Simulation summary

[CHGNet 0.3.0+D3(BJ) (machine-learned potential)] Al2AsGaP2 (space group Imm2), +4.5% shear, axes [001] and [100]: energy relative to the unstrained structure = 1.865 meV atom⁻¹, shearing stress = 0.552 GPa
[PBEsol] copper antimony ditelluride (CuSbTe2) (space group P-4m2): theoretical density = 5.714 g/cm^3, average nearest-neighbor distance = 2.657 Å, lattice constant a = 4.434 Å, lattice parameter c = 6.511 Å, average nearest-neighbor distance at the 4-coordinate Sb site = 2.987 Å
[HSE06] cubic double perovskite BYNO, -4.5% [111] uniaxial strain: calculated VBM–CBM gap = 4.21 eV; vs experimental value: unstrained Ba2YNbO6 (Fm-3m): band gap 3.8 eV (powder, diffuse reflectance)
[PBE] R8 silicon: V/N = 18.2 Å³/atom; vs experimental value: Si (Fd-3m): volume 20.02 Å³/atom (diffraction)
[PBEsol] CeC3O6H3 (space group R3m), +2% biaxial strain in the (0001) plane: spin polarization around the Fermi energy = 92.98 %, max. atomic spin moment ms = 0.962 μB, energy relative to the unstrained structure = 2.909 meV atom⁻¹, average in-plane stress (tensile positive) = 2.631 GPa
[PBE+D3(BJ)] AsHg2I (space group R3m): V/N = 34.0 Å³/atom
[PW91] AlGaO6Sc2 (space group P-6m2), under biaxial strain of -1.2% in the (0001) plane: electron effective mass m* = 0.56 m0
[PBEsol] LiBiSeTe (space group Pmn21), +2% uniaxial strain along [001]: orientationally averaged effective hole mass (harmonic average) = 0.664 m0, energy relative to the unstrained structure = 1.100 meV atom⁻¹, σ_uniaxial (tensile > 0) = 0.704 GPa
[rSCAN] GeSi3Sn4 (space group Pmm2), under biaxial strain of -1.2% in the (010) plane: calculated VBM–CBM gap = 0.00 eV
[SevenNet-l3i5 (machine-learned potential)] NaCl-type barium sulfide: V/N = 33.7 Å³/atom; vs experimental value: volume 32.58 Å³/atom (diffraction)
[r2SCAN] Sb2Ta3Zr3 (space group Pmm2): electronic density of states near the Fermi level (within about 0.2 eV) = 1.063 states/eV per atom
[PBEsol] AsGa2In3Sb4 (space group R3m), -2.4% biaxial strain in (0001), no Poisson relaxation: average nearest-neighbor distance = 2.647 Å, minimum first-shell distance around Ga = 2.584 Å, longest Ga bond length in the first coordination shell = 2.641 Å
[GFN1-xTB (tight binding)] Mo3S4Se2, two-dimensional structure, biaxial in-plane strain ε = +1%: softest optical mode frequency at q = 0 (negative if unstable) = 85.60 cm⁻¹
[Stillinger-Weber (force field)] Cd3SeTe2 (space group I-4m2): single-crystal elastic constant C44 = 26.68 GPa, isotropic Poisson ratio (VRH) = 0.288, aggregate compressional wave velocity VP = 3.611 km s⁻¹, transverse acoustic velocity vT in polycrystalline form = 1.972 km s⁻¹, elastic-constant Debye temperature TD = 206.7 K
[PBEsol] CuIn2P (space group Cmcm): theoretical density = 6.658 g/cm^3, average nearest-neighbor distance = 2.512 Å, lattice constant a = 11.42 Å, length of lattice vector b = 5.712 Å, lattice parameter c = 4.959 Å, average nearest-neighbor distance at the 13-coordinate In site = 3.269 Å
[SCAN] AlCu (space group Pm-3m): calculated VBM–CBM gap = 0.00 eV; vs experimental value: AlCu (C2/m): band gap 0 eV (metallic, no gap)